Computed values

Tl3SbS4 in P-1 by hybrid DFT (HSE06) -> calculated Eg (direct) 2.40 eV
Ca₅Mg₄In in R3̄m by DFT (r2SCAN) -> magnetic moment 0.00 Bohr magnetons per atom
cadmium indium selenide (CdIn₂Se₄) in I4̄2m by hybrid DFT (HSE06) -> calculated VBM–CBM gap 1.73 eV; vs measured: CdIn2Se4 (α, P-42m): band gap 1.51 eV (300 K, indirect, absorption)
CsRbTe in F4̄3m by DFT (r2SCAN) -> ρ_calc 3.40 g cm⁻³, E_hull (compound itself excluded from the hull) 28 meV/atom, E_coh 2.45 eV/atom
strontium digermanide (SrGe₂) in Pnma by r2SCAN+rVV10 -> atomic volume 26.6 Å³ per atom; vs measured: SrGe2 (P-3m1): volume 25.11 Å³/atom (diffraction)
barium manganese fluoride (BaMnF₄) in Cmc2₁ by r2SCAN+rVV10 -> ρ_calc 4.79 g cm⁻³, E_hull (compound itself excluded from the hull) -1 meV/atom, E_coh 5.12 eV/atom; vs measured: density 4.634 g/cm³ (X-ray density)
LiCuFeF₆ in P4₂nm by a test of r2SCAN+U's magnetic order (no splitting calculated) -> HSE06-calculated average altermagnetic (AM) splitting of opposite-spin bands 0.000 eV
cubic iron disulfide by DFT (r2SCAN) -> ρ_calc 5.05 g cm⁻³, E_hull (compound itself excluded from the hull) 11 meV/atom, E_coh 4.03 eV/atom; vs measured: density 5.013 g/cm³ (pyrite, X-ray density), cohesive energy 1152.1 kJ/mol (standard enthalpy of atomisation at 298 K)
NaSr2NI2 in P-3m1 by DFT (r2SCAN) -> ρ_calc 4.52 g cm⁻³, E_hull (compound itself excluded from the hull) 34 meV/atom, E_coh 3.32 eV/atom
LaAlMo₂O₆ in C2/m by DFT (r2SCAN) -> calculated Eg (direct) 1.72 eV
Hg₂AuSe₂F in C2/m by r2SCAN+D4 -> atomic volume 25.0 Å³ per atom
V₃Re₅B₄ in Pm by DFT (r2SCAN) -> formation energy per atom -0.51 eV/atom
NiTeF₆ in R3̄ by r2SCAN+U -> ρ_calc 4.46 g cm⁻³, E_hull (compound itself excluded from the hull) 108 meV/atom
Sc3Ir3Si4 in Im-3m by DFT (PBE) -> ρ_calc 7.88 g cm⁻³, E_hull (compound itself excluded from the hull) 443 meV/atom, E_coh 5.86 eV/atom, N(EF) 0.48 per eV per atom
LaWRu4Ge3 in I4mm by DFT (r2SCAN) -> modulus of rigidity 89 GPa, Young modulus 228 GPa
LiV₃Zn₂B₄ in Pmmm by DFT (r2SCAN) -> B0 129 GPa
Co₄F₁₅ in P2/m by r2SCAN+U -> formation energy per atom -1.74 eV/atom
Ni2FeF6 in P42/mnm by a study of an altermagnet's splitting in HSE06 (with r2SCAN+U's k-mesh correction) (remark: from a coarse k-mesh) -> HSE06-calculated average altermagnetic (AM) splitting of opposite-spin bands 0.006 eV
Y₃Ga₄ in Cmcm by DFT (PBE) -> ρ_calc 5.75 g cm⁻³, E_hull (compound itself excluded from the hull) 55 meV/atom, E_coh 3.92 eV/atom, N(EF) 0.64 per eV per atom
KAlS₂ in P2₁2₁2₁ by DFT (r2SCAN) -> formation energy per atom -1.47 eV/atom
CoPd₂F₉ in C2 by r2SCAN+U -> magnetic moment 0.17 Bohr magnetons per atom
Cr2OF3 in C2/c by r2SCAN+U -> ρ_calc 4.22 g cm⁻³, E_hull (compound itself excluded from the hull) 105 meV/atom
half-Heusler LiMgSb by DFT (PBE) -> atomic volume 24.6 Å³ per atom
NaOsO₃ in Pm3̄m by DFT (r2SCAN) -> ρ_calc 7.65 g cm⁻³, E_hull (compound itself excluded from the hull) 53 meV/atom, E_coh 4.94 eV/atom